Simulation summary

| compound | symmetry | system | functional | remark | result | observed |
|---|---|---|---|---|---|---|
| Nb2FeAl3 | No. 194 | - | r²SCAN, from the Fermi surface | - | mean plasma frequency 2.39 eV | - |
| Hf6OsSb2 | No. 189 | - | DFT-PBEsol | - | ρ 13.46 g/cm^3; energy above the convex hull of competing phases -10 meV atom⁻¹; N(E_F) 0.69 per eV per atom | - |
| Ag2BiCu4O8 | I4/mmm | - | DFT-r2SCAN | - | formation energy -0.6 eV per atom | - |
| Hf5Ta2C6O2 | No. 164 | - | DFT-r2SCAN | - | formation energy -1.5 eV per atom | - |
| BaLa2IrPdPt | No. 63 | - | r²SCAN+rVV10 | - | net spin moment 0.0 Bohr magnetons per atom | - |
| ScTaRe3Al (0001) surface | No. 186 | - | DFT-r2SCAN | - | surface energy σ 2.4 J/m² | - |
| ZnGeN2 | No. 189 | - | DFT-r2SCAN | - | shear modulus of elasticity 64 GPa; E 169 GPa | - |
| Sc2AsP (10-14) surface | No. 166 | - | DFT-PBEsol | - | surface energy σ 0.8 J/m² | - |
| stannite Cu2CdGeSe4 | I-42m | - | HSE06 with spin-orbit coupling | - | E_g,dir − E_g (HSE06+SOC) 0.00 eV; spin–orbit lowering of the HSE06 gap E_g 0.07 eV | - |
| LiLu2CuSe4 | No. 10 | - | r²SCAN+rVV10 | - | hydrogenic donor ionization energy E_D 26.5 meV; donor Bohr radius 17.1 Å; static permittivity ε_s in the screened Coulomb potential of a point charge 15.8 | - |
| Sc4Se3SCl4 | No. 6 | - | DD-RSH-CAM with spin-orbit coupling | - | calculated smallest vertical gap relative to the band gap E_g, both from DD-RSH-CAM 0.02 eV | - |
| CuOsO4 | No. 13 | - | DFT-r2SCAN | - | ρ 8.40 g/cm^3; energy above the convex hull of competing phases 18 meV atom⁻¹; cohesive energy E_c 4.86 eV per atom; N(E_F) 0.31 per eV per atom | - |
| Pb2RhTaO6 | Fm-3m | - | DD-r²SCANH with spin-orbit coupling | - | lowest direct band-to-band transition energy minus band gap in DD-r2SCANH 0.00 eV | - |
| Cu3PO4 | No. 164 | - | r²SCAN+rVV10 | - | volume per atom 11 Å^3/atom | - |
| HgZn3O4 | No. 4 | - | r²SCAN+rVV10 | - | volume per atom 13 Å^3/atom | - |
| IrSi (100) surface | No. 198 | - | DFT-r2SCAN | - | vacuum work function 4.7 eV | IrSi (Pnma): work function = 5.08 eV (photoemission in UHV) |
| YAg2Sn5Te8 | No. 139 | - | DFT-r2SCAN | - | formation energy -0.4 eV per atom | - |
| ZrNi3Zn9 | C2/m | - | DFT-r2SCAN | - | shear modulus of elasticity 65 GPa; E 166 GPa | - |
| LaAuSb (10-14) surface | No. 194 | - | DFT-r2SCAN | - | vacuum work function 3.6 eV | - |
| ScHfFe4 | P63mc | (20-21) surface | DFT-r2SCAN | - | surface energy σ 2.4 J/m² | - |
| L11 NiCu (10-14) surface | - | - | DFT-r2SCAN | - | surface energy σ 2.2 J/m² | - |
| YIrO3 | Pnma | - | DFT-HSE06 | - | volume per atom 11 Å^3/atom | - |
| CsInF3 | No. 225 | - | derived from HSE06, and from the study of self-trapping (r²SCAN+rVV10, with the carrier's self-interaction removed), with any spin-orbit correction | - | calculated band gap (including any spin-orbit correction) minus the self-trapped hole level depth 1.37 eV | - |
| Ca8Sn2Te9 | R-3m | - | DFT-r2SCAN | - | formation energy -1.6 eV per atom | - |
| PtCd3 | No. 221 | - | DFT-r2SCAN | - | bulk elastic modulus 109 GPa | - |
| Hf3ZnC2 | No. 194 | - | DFT-r2SCAN | the magnetic order is undecided | net spin moment 0.1 Bohr magnetons per atom | - |
| Pd3Au6Sn | No. 65 | - | r²SCAN+rVV10 | - | bulk elastic modulus 169 GPa | - |
| Fe4CoCuAs4 | I-4 | - | DFT-r2SCAN | - | volume per atom 15 Å^3/atom | - |
| RhZnAl2 | I4/mmm | - | DFT-r2SCAN | - | volume per atom 14 Å^3/atom | - |
| La3YO6 | Ia-3 | (111) surface | the study of adsorption in HSE06+D4 (starting from r²SCAN's structures) | - | HSE06-D4 adsorption energy of OH 0.89 eV | - |
| CaAl2Si2 | No. 164 | - | DFT-r2SCAN | - | net spin moment 0.0 Bohr magnetons per atom | - |
| K15N16O16ClF32 | No. 1 | - | r²SCANh | - | net spin moment 0.0 Bohr magnetons per atom | - |